Calculated properties

Compound  Space group  Case  Functional  Remark  Result  observed
Co-Al compound Co5Al  No. 65  -  MACE-MPA-0 (machine-learned potential)  -  mean atomic volume 11.3 Å3/atom  -
GeSeTe  No. 12  -  rVV10  without LO-TO splitting  highest optical phonon frequency at Γ 205 cm⁻¹  -
Li2GaBS4  No. 82  -  HSE06+BSE  -  refractive index at 589 nm including excitonic effects 2.443  -
Cu3Au-type MnNi3  -  +1.6% biaxial strain in the (001) plane  DFT-r2SCAN  -  computed band-gap energy 0.00 eV  unstrained MnNi3 (ordered fcc, Pm-3m): band gap 0 eV (metallic, no gap)
ZrHf2Se4Te2  No. 156  -  TM  -  D(E) averaged from about 0.2 eV below to about 0.2 eV above EF 0.190 states/eV per atom  -
CdCN2  No. 166  +1% biaxial strain in the (0001) plane  DFT-HSE06  -  computed band-gap energy 3.60 eV  -
ferroelectric LiNbO3  No. 161  +2% biaxial strain in the (0001) plane  DFT-r2SCAN  -  mean atomic volume 10.9 Å3/atom  unstrained LiNbO3 (R3c): volume 10.62 Å³/atom (293 K, diffraction)
FeB-type HfSi  -  -  PET-OMAD-S (machine-learned potential)  -  lowest zone-center optical phonon frequency (negative if imaginary) 108.8 cm⁻¹  -
La-Ti-In compound LaTi2In3  No. 123  on the lattice of LaSc2In3  DFT-r2SCAN  -  D(E) averaged from about 0.2 eV below to about 0.2 eV above EF 0.781 states/eV per atom; spin polarization near EF 13.58 %; highest spin magnetic moment among all atomic sites 1.138 Bohr magnetons  -
Ti-Pt-Al compound Ti2PtAl3  No. 65  -  TM  -  mean atomic volume 15.2 Å3/atom  -
Zr2SnS5Se  No. 156  at 3 GPa  r²SCAN+D3(BJ)  -  volumetric change -7.099 %  -
La3AsS2  Immm  -  MS-PBEl  -  computed band-gap energy 0.00 eV  -
Ru-Co-Al compound RuCoAl  No. 63  -  MACE-MPA-0 (machine-learned potential)  -  mean atomic volume 13.0 Å3/atom  -
Cs2Te5 (cesium telluride)  No. 12  -  DFT-HSE06  -  computed band-gap energy 1.15 eV  -
SrSnTe2  Cm  -  DFT-r2SCAN  -  formation energy from the elements -1.14 eV per atom  -
MAX-phase Ti2AlN  -  -  DFT-PBEsol  -  phonon contribution to the basal-plane electrical resistivity at 300 K 16.43 μΩ cm; phonon-limited resistivity along the c axis at 300 K 22.31 μΩ cm; electron-phonon coupling constant λ 0.268; mean free path of electrons at 300 K 8.576 nm  resistivity 25 μΩ cm (ceramic), resistivity 35.002 μΩ cm (MAX phase, polycrystal, conductivity of a pellet)
LiFeF6 (lithium iron fluoride)  No. 148  -  DFT-HSE06  without LO-TO splitting  highest optical phonon frequency at Γ 684 cm⁻¹  -
MgAg2SiSe4  I-42m  -3% uniaxial strain along [001]  DFT-HSE06  -  mean transverse normal strain 1.194 %  -
Ag2VPO6  No. 12  +1% biaxial strain in the (010) plane  DFT-PBEsol  -  lowest zone-center optical phonon frequency (negative if imaginary) 13.42 cm⁻¹; relative permittivity εr (electronic contribution, averaged over directions) 5.233; n_avg (long-wavelength limit, mean over directions) 2.288  -
AlB2N3  No. 44  -0.5% uniaxial strain along [010]  LAK  -  strain energy per atom 0.431 meV atom⁻¹; uniaxial tensile stress (negative in compression) -3.099 GPa  -
NaGaSe2 (sodium gallium selenide)  No. 166  on the lattice of InGaSe2  WC  -  computed Eg (direct) 0.202 eV  -
RaAlInTe4 (radium aluminum indium telluride)  No. 23  +1.2% uniaxial strain along [100]  DFT-PBEsol  -  strain energy per atom 0.732 meV atom⁻¹; uniaxial tensile stress (negative in compression) 0.539 GPa  -
Ti-Au compound Ti3Au  No. 123  -1% biaxial strain in the (001) plane  BEEF-vdW  without LO-TO splitting  highest optical phonon frequency at Γ 273 cm⁻¹  -
B1 BaO  -  +1% biaxial strain in the (110) plane  DD-r²SCANH  -  computed Eg (direct) 4.182 eV  unstrained BaO (NaCl type, Fm-3m): smallest direct gap 3.98 eV (single crystal, 2 K, direct gap at X point)